Computed values

| formula | symmetry | system | experimental value | theory | remark | result |
|---|---|---|---|---|---|---|
| ordered In₀.₅Ga₀.₂₅Al₀.₂₅P | P3m1, #156 | - | In0.5Ga0.25Al0.25P (alloy, F-43m): band gap 2.25 eV (disordered alloy, at direct-indirect crossover composition) | HSE03 | - | computed largest spacing between adjacent energy levels near the Fermi level 1.596 eV; computed gap between the highest occupied and lowest unoccupied levels 1.596 eV |
| beta-tungsten | - | (111) facet, 4.0 Å thick | - | PBE | - | density of electronic states g(E) within roughly 0.2 eV on either side of the Fermi level 1.484 states/eV per atom |
| NiZnGaBi | P3m1 | - | - | LDA | - | mean atomic volume 17.7 Å³ per atom |
| ordered TiNCl₀.₇₅Br₀.₂₅ | Fmm2, #42 | - | - | PET-OMat-S+D3(BJ) (machine-learned potential) | - | shear modulus (VRH average) 35.79 GPa; Young's modulus (Voigt–Reuss–Hill average) 85.92 GPa; Poisson's ratio νH in the Hill approximation 0.200 |
| B₃P₂N | Cmc2₁, #36 | substitutional O impurity at the P site, 1 out of 16 | - | PBE | - | net magnetic moment of the simulation cell (spin only) 0.999 μ_B; largest local spin magnetic moment μ_spin 0.263 μ_B |
| CuZn | R-3m | - | - | PBEsol | - | density of electronic states g(E) within roughly 0.2 eV on either side of the Fermi level 0.271 states/eV per atom; ⟨vF⟩ 11.52 10⁵ m/s |
| ordered PbSe₀.₇₅S₀.₂₅ | Pm3̄m, #221 | - | - | PBE | - | highest Γ-point phonon frequency of the simulation cell 87.70 cm-1 |
| fergusonite lanthanum niobate | C2/c, #15 | (010) facet, 11.4 Å thick | - | PBE | doubtful: it includes the strain energy of another functional's geometry | surface formation energy 0.88 J/m² |
| GaAlP2 | P3m1 | (11-20) surface, 5.8 Å film | - | PBE | - | surface formation energy 0.78 J/m² |
| MnB2 | P6/mmm | (11-20) surface, 6.0 Å film | bulk MnB2 (P6/mmm): band gap 0 eV (a metal, no gap) | PBE | not the ground state | computed band gap 0.00 eV |
| Y2Zn17 | R-3m | - | volume 16.07 Å³/atom (diffraction) | PET-OMat-S (machine-learned potential) | - | mean atomic volume 16.1 Å³ per atom |
| tungsten digermanide | I4/mmm, #139 | neutral H interstitial defect, supercell of 27 atoms, under germanium-rich conditions | - | PBE | doubtful: it includes the strain energy of another functional's geometry | defect formation enthalpy ΔHf 1.31 eV |
| TiPtSe₂Te₂ | P3m1, #156 | 2D sheet, number of layers: 1 | - | rVV10+SOC | - | density of electronic states g(E) within roughly 0.2 eV on either side of the Fermi level 0.402 states/eV per atom |
| SiSSe | P3m1 | sheet, 4 layers | - | HSE03 | doubtful | EA 4.77 eV |
| Th₃B₂C₃ | P2/m, #10 | (110) facet, 5.2 Å thick | - | PBEsol | - | surface formation energy 1.15 J/m² |
| TaNb2CN2 | Immm | (001) surface, 18.9 Å film | - | PBE | - | surface formation energy 1.66 J/m² |
| NiClI | R3m, #160 | - | - | r²SCAN+rVV10 | - | total magnetic moment per atom 0.67 μ_B/atom |
| In6Al5GaS6Se6 | P31m | - | - | PBE+D3(BJ) | - | density ρ 4.297 g/cc; average distance from each atom to its closest neighbor 2.489 Å; a 6.564 Å; c 16.15 Å; mean nearest-neighbour (NN) distance of gallium for a coordination number of 4 2.493 Å; mean nearest-neighbour (NN) distance of aluminum for a coordination number of 4 2.480 Å |
| AlVC₂ | P6₃mc, #186 | - | - | PBEsol | - | a 3.295 Å; c 9.831 Å; density ρ 3.663 g/cc; average distance from each atom to its closest neighbor 1.904 Å; minimum interatomic distance 1.837 Å |
| ordered Ba₀.₇₅Ca₀.₂₅TiO₃ | Im3̄m, #229 | - | - | rigid-ion Morse (force field) | doubtful: the cell and its end members may not have kept one structure | ΔE_mix vs. Pm3̄m BaTiO₃ and Pm3̄m CaTiO₃ 9.393 meV atom⁻¹ |
| CaAu₂Cd | Fm3̄m, #225 | substitutional Li impurity at the Au site, 1 out of 16 | - | r2SCAN | - | density of electronic states g(E) within roughly 0.4 eV on either side of the Fermi level 0.366 states/eV per atom |
| Ni₃Bi₄ | C2/m, #12 | (001) facet, 5.4 Å thick | - | PBEsol | - | surface formation energy 0.32 J/m² |
| GeSb₂S₄ | R3m, #160 | neutral Ge-on-Sb antisite (site 2 of 2), 28-atom cell, chemical potentials of the pure elements | - | LDA | doubtful: it includes the strain energy of another functional's geometry | defect formation enthalpy ΔHf -0.07 eV |
| LaSH | P4/nmm | (100) surface, 4.1 Å film | - | r²SCAN+SOC | doubtful: it includes the strain energy of another functional's geometry | surface formation energy 0.82 J/m² |